First-principles data

Task: estimate the MACE-MPA-0 (machine-learned potential) result for alpha-Ga2O3 (-0.8% biaxial strain parallel to (0001)).
Answer: cell volume per atom 9.9 Å³/atom
As measured, unstrained Ga2O3 (C2/m) has a volume of 10.44 Å³/atom (273 K, diffraction).

Task: estimate the PBE result for VTaO5 (No. 107).
Answer: cell volume per atom 17.4 Å³/atom
Experiment gives VTaO5 (Pnma) a volume of 16.19 Å³/atom (diffraction).

Q: What does PBEsol give for Pb2ScSbO6 (No. 123) (-1% uniaxial strain parallel to [110])?
A: The cell volume per atom is 13.2 Å³/atom.

Task: estimate the PBEsol result for MgCdZn2S4 (P3m1) (-2% biaxial strain in the (0001) plane).
Answer: cell volume per atom 20.8 Å³/atom

Q: What does PBEsol give for TiF3 (Pm-3m)?
A: The cell volume per atom is 14.9 Å³/atom.
Experiment gives TiF3 (R-3c) a volume of 14.53 Å³/atom (diffraction).

Task: estimate the PBEsol result for ordered Ga0.5Al0.5As (No. 8).
Answer: cell volume per atom 22.8 Å³/atom

Task: estimate the PBE result for Nb2CaPbO6 (No. 123).
Answer: cell volume per atom 13.4 Å³/atom

Task: estimate the PBE result for Pt3CoGeSi3 (No. 6).
Answer: cell volume per atom 14.7 Å³/atom

Task: estimate the PBEsol result for Ru2CoNi2Si10 (R3m) (at 8 GPa).
Answer: cell volume per atom 13.0 Å³/atom

Q: What does MS2 give for WTaCN (No. 25)?
A: The cell volume per atom is 10.5 Å³/atom.

Q: What does optB88-vdW give for CdAg (Pm-3m)?
A: The cell volume per atom is 19.1 Å³/atom.
When it is measured, the volume is 18.46 Å³/atom (diffraction).

Task: estimate the LDA result for SnSSe (No. 12) (-2% uniaxial strain parallel to [010]).
Answer: cell volume per atom 23.2 Å³/atom

Q: What does PBE give for ZnSiN2 (R3m) (+1.6% biaxial strain in the (0001) plane)?
A: The cell volume per atom is 11.1 Å³/atom.

Task: estimate the PBEsol result for zinc-blende HgTe.
Answer: cell volume per atom 34.6 Å³/atom
Experimentally, HgTe (F-43m) has a volume of 34.01 Å³/atom (diffraction).

Task: estimate the MACE-MPA-0 (machine-learned potential) result for GaIn2ScO6 (No. 146).
Answer: cell volume per atom 12.0 Å³/atom

Task: estimate the MACE-MPA-0 (machine-learned potential) result for ZnMg2O3 (No. 164).
Answer: cell volume per atom 9.8 Å³/atom

Q: What does LDA give for CuCo (No. 187) (+2% uniaxial strain parallel to [11-20])?
A: The cell volume per atom is 10.7 Å³/atom.

Task: estimate the PBE result for InRbTe2 (No. 140).
Answer: cell volume per atom 38.6 Å³/atom

Task: estimate the PBE+D3 result for Bi5Pb (No. 189) (4.5 GPa).
Answer: cell volume per atom 29.2 Å³/atom

Q: What does PW91 give for ordered Mg0.5Hg0.5Se (No. 156) (-0.75% uniaxial strain parallel to [1-100])?
A: The cell volume per atom is 28.7 Å³/atom.

Q: What does rev-vdW-DF2 give for Si2SbAsTe5 (No. 156) (ordered, space group P3m1, 10% unlike pairs)?
A: The cell volume per atom is 27.5 Å³/atom.

Q: What does PBEsol give for AlSc5N6 (No. 10)?
A: The cell volume per atom is 10.7 Å³/atom.

Q: What does MACE-MPA-0 (machine-learned potential) give for Nb3W2 (No. 69) (+1% biaxial strain parallel to (001))?
A: The cell volume per atom is 17.5 Å³/atom.

Q: What does LDA give for MgLiRbF4 (No. 123) (8 GPa)?
A: The cell volume per atom is 12.3 Å³/atom.